When MgGeN2 (Pna21) is measured, the band gap is 4.28 eV (film, optical transmittance). Calculations on magnesium germanium nitride(11-20) surface (space group R3m, No. 160) (8.0 Å thick) with PBEsol yield a calculated smallest direct gap of 0.717 eV. Calculations on CoRh(10-10) surface (space group P6_3/mmc, No. 194) (9.1 Å thick) with PBEsol yield a surface energy of 2.3 J/m2.